DFT results

crystal	symmetry	system	theory	atomic volume [A^3/atom]	measured
rhombohedral Sn2Pb3Ge5	R3m	-	PBEsol	30.4	-
MoSeTe	P-6m2	-	rev-vdW-DF2	23.0	-
monoclinic Si4C	C2/m	-	PBEsol	16.1	-
trigonal GeBi4Te7	P-3m1	-	rev-vdW-DF2	33.3	-
trigonal Mo2Ru3	P-3m1	-	PBEsol	14.2	-
triclinic CoBi2O6	P1	-	PBE+U	13.1	-
cubic Eu3Ir3Sb4	I-43d	-	PBE+U	25.1	-
orthorhombic AsVTe4	Cmmm	at a pressure of 0.5 GPa	SevenNet-l3i5 (machine-learned potential)	29.6	-
monoclinic In2AlN2As	Pm	(010) in-plane biaxial strain of -1.6%	PBEsol	16.6	-
MgTiO3	Pm-3m	-	MACE-MPA-0+D3(BJ) (machine-learned potential)	11.2	MgTiO3 (R-3): volume = 10.25 Å³/atom (diffraction)
tetragonal molybdenum digermanide	-	(001) in-plane biaxial strain of +1%	PBE	15.6	unstrained MoGe2 (Pnma): volume = 15.65 Å³/atom (diffraction)
sphalerite zinc telluride	-	(001) in-plane biaxial strain of +0.75%	PBE+D3	29.4	unstrained ZnTe (F-43m): volume = 28.22 Å³/atom (diffraction)
orthorhombic C2Si	Imm2	-	PBE	8.9	-
SnGeSi6	R3m	-	PET-OMat-S (machine-learned potential)	22.4	-
RuIrCo2	C2/m	+0.8% uniaxial strain along [010]	PET-OMat-S (machine-learned potential)	12.7	-
TiV3O8	Cmmm	-	CHGNet 0.3.0 (machine-learned potential)	10.4	-
tetragonal Ba3Sn2	P43212	-	PET-OMAD-S (machine-learned potential)	38.2	-
cubic SiGe7	P-43m	-	r2SCAN+rVV10	22.4	-
Si3Ge5	Pm	-	PBEsol	21.8	-
monoclinic Li5SbO5	C2/m	uniaxial strain ε = +1.5% along [001]	PET-OMat-S (machine-learned potential)	10.1	unstrained Li5SbO5 (C2/m): volume = 9.64 Å³/atom (diffraction)
rhombohedral Hf2Zr2C3N	R3m	-	PBEsol	12.2	-
tetragonal SrZn2Ga2	P4/nmm	-	PBE	20.9	-
Ga3NPAs	P3m1	-	PBE	18.6	-
bcc iron	-	-	PBEsol	10.8	volume = 11.84 Å³/atom (diffraction)